tetragonal GeZn3O4 (P4/mmm, No. 123) was studied in DFT-PBE, where its computed E_gap equals 0.00 eV.

Experimentally, GaAlO3 (alloy, R-3c) has a band gap of 6.45 eV (film, XPS energy-loss onset). Within HSE06@PBE, monoclinic GaAlO3 (Cm, No. 8) ((001) in-plane biaxial strain of -0.5%) is found to have a computed E_gap of 4.81 eV.

Within PET-OMat-S+D3(BJ) (machine-learned potential), monoclinic Cd4SSe2Te (Pm, No. 6) (remark: without LO-TO splitting) is found to have a highest Γ-point phonon frequency of 263 cm⁻¹.

tetragonal SrPbHf2O6 (P4/nbm, No. 125) was studied in MACE-MPA-0 (machine-learned potential), where its ω_max(Γ) of the simulation cell equals 776.7 cm⁻¹ and its energy relative to the I-42m ordering equals 1.329 meV atom⁻¹.

Within DFT-PBEsol, monoclinic Mg5CdO6 (C2/m, No. 12) is found to have an electron effective mass of 0.32 m₀.

Within WC, vacancy-ordered double perovskite Cs2SnCl6 (Fm-3m, No. 225) ((001) in-plane biaxial strain of +2.4%) (remark: doubtful) is found to have a hole conductivity effective mass (directional harmonic mean) of 1.936 m₀.

ZrGeO4 (R-3m) was studied in rigid-ion Morse (force field), where its lowest zone-centre optic mode frequency (negative when imaginary) equals 18.79 cm⁻¹.

SnPbGe2 (Pmn21) (-2% biaxial strain in the (001) plane) was studied in LAK, where its DOS within ~0.2 eV of E_F equals 0.054 states/eV per atom.

Experimentally, unstrained RbBr (Fm-3m) has a band gap of 7.7 eV (single crystal). NaCl-type RbBr (-1% axial strain in the [001] direction) was studied in GW (G0W0 from PBE), where its computed smallest direct gap equals 6.781 eV.

Within DFT (LDA), monoclinic BaSrGa4Te8 (C2, No. 5) (+1.5% axial strain in the [001] direction) (remark: doubtful: the gap is so narrow that the bands may be crossed or inverted) is found to have a computed E_gap of 0.11 eV.

orthorhombic SnSi3O8 (Immm, No. 71) was studied in HSE06@PBE, where its computed E_gap equals 5.22 eV.

Within DFT (LDA), monoclinic Mn2PtCo (C2/m, No. 12) (P = 7.5 GPa) is found to have a DOS within ~0.2 eV of E_F of 1.385 states/eV per atom and an average v_F of 2.725 10⁵ m/s.

Within DFT-PBEsol, rhombohedral YInSc2O6 (R32, No. 155) is found to have a hole conductivity effective mass (directional harmonic mean) of 0.703 m₀.

Within PBE+D3(BJ), cubic NaLi7O4 (P-43m, No. 215) (remark: doubtful) is found to have a hole conductivity effective mass (directional harmonic mean) of 1.520 m₀.

tetragonal RuNiAl2 (P4/mmm, No. 123) ((110) in-plane biaxial strain of -1%) was studied in LAK, where its DOS within ~0.2 eV of E_F equals 0.325 states/eV per atom and its average v_F equals 5.580 10⁵ m/s.

Within MACE-MPA-0+D3(BJ) (machine-learned potential), rhombohedral MgZnO2 (R-3m, No. 166) (ordering with R-3m symmetry, 50% of pairs unlike) is found to have an energy relative to the R-3m ordering with 25% unlike pairs of -3.953 meV atom⁻¹.

In the lab, Cu (Fm-3m) shows a volume of 11.50 Å³/atom (diffraction). tetragonal Cu (I4/mmm, No. 139) was studied in GFN1-xTB (tight binding), where its volume equals 14.1 Å³/atom.

orthorhombic MgZnSn4O10 (Amm2, No. 38) ((001) in-plane biaxial strain of +1%) was studied in DFT-PBEsol, where its volume equals 13.3 Å³/atom.

monoclinic Fe3CoPt4 (C2/m, No. 12) (+0.5% axial strain in the [001] direction) was studied in DFT-PBEsol, where its DOS within ~0.2 eV of E_F equals 0.654 states/eV per atom, its spin polarization near E_F equals -40.17 % and its highest spin magnetic moment among all atomic sites equals 3.058 μ_B.

Within DFT-r2SCAN, tetragonal Ti2HfCN2 (I4/mmm, No. 139) (-4.5% axial strain in the [001] direction) is found to have a volume of 10.3 Å³/atom.

hexagonal AlB2N3 (P63/mcm, No. 193) was studied in GW (G0W0 from PBE), where its computed E_gap equals 4.49 eV.

cubic YAu2Cd (Fm-3m, No. 225) (same cell size and shape as YAu2In) was studied in AM05, where its lowest zone-centre optic mode frequency (negative when imaginary) equals 74.32 cm⁻¹.

Within DFT (LDA), monoclinic Sn4SSeTe2 (Pm, No. 6) is found to have a computed smallest direct gap of 0.809 eV.

Measurements on LiGeNbO5 (Pnma) find a = 7.738, b = 6.706, c = 7.512 Å (diffraction, on the paper's own axes). orthorhombic LiGeNbO5 (Pnma, No. 62) (-0.5% axial strain in the [100] direction) was studied in DFT-PBE, where its a equals 7.820 Å, its b-axis length equals 6.775 Å, its unit-cell edge length c equals 7.620 Å, its theoretical density equals 4.154 g/cc, its average distance from each atom to its closest neighbor equals 1.811 Å and its d_min(O–first shell) equals 1.760 Å.

Within PET-OMat-S (machine-learned potential), cubic Sn7C (P-43m, No. 215) ((001) in-plane biaxial strain of -4.5%) (remark: without LO-TO splitting) is found to have a highest Γ-point phonon frequency of 423 cm⁻¹.

monoclinic TaHfC2 (C2/m, No. 12) was studied in DFT-PBE, where its formation energy equals -0.85 eV atom⁻¹.

Within PBE+D3(BJ), orthorhombic K2Se3 (Cmc21, No. 36) is found to have an electron effective mass of 0.60 m₀.

As measured, unstrained ZnSiO3 (C2/c) has a volume of 11.05 Å³/atom (diffraction). Within MACE-MPA-0 (machine-learned potential), rhombohedral ZnSiO3 (R32, No. 155) (+1.5% axial strain in the [11-20] direction) is found to have a volume of 9.2 Å³/atom.

Experiment gives unstrained SiC (α, wurtzite, P63mc) an electron mass of 0.6 m_e. Within DFT-PBEsol, 27R-SiC (-1.6% axial strain in the [1-100] direction) is found to have an electron effective mass of 0.39 m₀.

ZrPt3Se8 (P2/m) (at 4 GPa) was studied in PBE+D3(BJ), where its longest center-to-vertex distance in the Pt coordination polyhedron equals 2.591 Å and its ΔV/V equals -6.555 %.

Experimentally, MgS (Fm-3m) has a highest zone-centre phonon of 240 cm⁻¹ (infrared spectroscopy). wurtzite MgS (P63mc, No. 186) was studied in DFT-PBEsol (remark: without LO-TO splitting), where its highest Γ-point phonon frequency equals 339 cm⁻¹.

Within PET-OMat-S (machine-learned potential), orthorhombic Ti3MoSi4 (Pmmm, No. 47) ((010) in-plane biaxial strain of -2.25%) is found to have a volume of 14.3 Å³/atom.